{"compound": "rhombohedral BaBiO3", "space_group": "R-3", "system": "+1.6% uniaxial strain along [0001]", "method": "HSE06 hybrid DFT", "theoretical band gap Eg [eV]": 0.97}
{"compound": "PdGe", "space_group": "P213", "system": "at 5 GPa", "method": "vdW-DF3-opt2", "theoretical band gap Eg [eV]": 0.00}
{"compound": "orthorhombic TiO2", "space_group": "Ibam, no. 72", "method": "r2SCAN-L", "remark": "doubtful: it relaxed to a cell whose proportions differ from the given one's by over 8%", "theoretical band gap Eg [eV]": 3.51, "measured": "TiO2 (I41/amd): band gap 3.4 eV"}
{"compound": "monoclinic BSH", "space_group": "P21/m, no. 11", "system": "using the BSF cell parameters", "method": "evGW@r2SCAN", "theoretical band gap Eg [eV]": 6.47}
{"compound": "rhombohedral KLaSe2", "space_group": "R-3m, no. 166", "system": "using the RbLaSe2 cell parameters", "method": "PBE0@PBE", "theoretical band gap Eg [eV]": 3.80}
{"compound": "tetragonal Ca2SbBr", "space_group": "P4/mmm, no. 123", "method": "revM11", "theoretical band gap Eg [eV]": 4.81}
{"compound": "monoclinic SnSi4Ge2C", "space_group": "Cm, no. 8", "method": "HSE06 hybrid DFT", "remark": "doubtful: the cell isn't fully relaxed", "theoretical band gap Eg [eV]": 0.00}
{"compound": "tetragonal CsPbI3", "space_group": "I4/mcm, no. 140", "method": "DD-r2SCANH", "theoretical band gap Eg [eV]": 2.59}
{"compound": "trigonal Sc2O2S", "space_group": "P-3m1, no. 164", "method": "HSE06 hybrid DFT", "theoretical band gap Eg [eV]": 3.25}
{"compound": "Ru2Ir3Ag", "space_group": "P4/mmm", "method": "r2SCAN meta-GGA", "theoretical band gap Eg [eV]": 0.00}
{"compound": "tetragonal MgCdHg2S4", "space_group": "I-42m, no. 121", "system": "using the MgCdHg2Se4 cell parameters", "method": "r2SCAN meta-GGA", "theoretical band gap Eg [eV]": 0.82}
{"compound": "tetragonal GeSiC2", "space_group": "P-4m2, no. 115", "system": "pressure: 5 GPa", "method": "DFT (PBEsol)", "theoretical band gap Eg [eV]": 1.37}